Simulation summary

NbSe2 (No. 194), free-standing 2D crystal, 2 layers by optB88-vdW => work function 5.74 eV; vs experiment: NbSe2 (P63/mmc): work function 5.9 eV
WSTe (No. 186), free-standing 2D crystal, 4 layers by DFT-PBE (remark: doubtful) => work function 3.04 eV
Ta3B4 (No. 71), (010) surface plane, 6.5 Å film by DFT-PBEsol => work function 4.70 eV
WMo5 (No. 12), (100) surface plane, 3.8 Å film by DFT-PBEsol => work function 4.17 eV
SnMoS2Se2 (No. 8), free-standing 2D crystal, 1 layer by PBE+D3(BJ) => work function 5.41 eV
Ge5C3 (No. 8), (010) surface plane, 8.4 Å film by DFT-PBEsol => work function 4.39 eV
TaWS4, sheet by DFT-PBE => work function 5.87 eV
SnWS4, sheet by DFT-HSE06 (remark: doubtful: this k-mesh is coarse for a metal) => work function 6.07 eV
rhombohedral GeSe, free-standing 2D crystal, 5 layers by rev-vdW-DF2 (remark: doubtful) => work function 5.47 eV; vs experiment: GeSe (Pnma): work function 5.27 eV (photoemission)
RhTe2 (Pa-3), (001) surface, 9.6 Å film by DFT-PBEsol => work function 4.52 eV
AlB2, slab model of the (11-20) surface, about 8 Å thick, with W for the outermost Al by WC => work function 5.33 eV
Hf3CN2 (I4/mmm), (110) surface, 4.6 Å film by DFT-r2SCAN => work function 2.64 eV
Cu2Sb (P4/nmm), (100) surface, 6.1 Å film by DFT-PBE => work function 4.53 eV
HfOs (Pm-3m), (110) surface, 4.6 Å film by DFT-PBE => work function 4.30 eV
TiMo (Cmmm), (100) surface, 4.8 Å film by DFT-PBE => work function 3.54 eV
cubic SrSi2, (001) surface plane, 9.7 Å film by r²SCAN+D4 => work function 3.58 eV
Ni2PClBr2 (No. 25), free-standing 2D crystal, 2 layers by DFT (LDA) (remark: doubtful) => work function 5.75 eV
TiVMnFe (P4mm), (110) surface, 6.1 Å film by DFT-PBEsol (remark: doubtful) => work function 4.66 eV
Ni3Bi4 (No. 12), (001) surface plane, 16.6 Å film by DFT (LDA) => work function 4.24 eV
ThB12 (No. 225), (001) surface plane, 3.8 Å film by r²SCAN+SOC => work function 4.98 eV
RuCu (No. 166), (10-10) surface plane, 4.5 Å film by DFT-PBEsol => work function 4.70 eV
HfPtBi (I4mm), (110) surface, 4.8 Å film by DFT-PBE => work function 3.93 eV
CuO (P42/mmc), (101) surface, 7.7 Å film by DFT-r2SCAN => work function 5.39 eV; vs experiment: CuO (tenorite, C2/c): work function 5.3 eV
anti-CdI2-type Ti2O (P-3m1), (10-10) surface, 12.8 Å film by DFT-PBEsol => work function 3.69 eV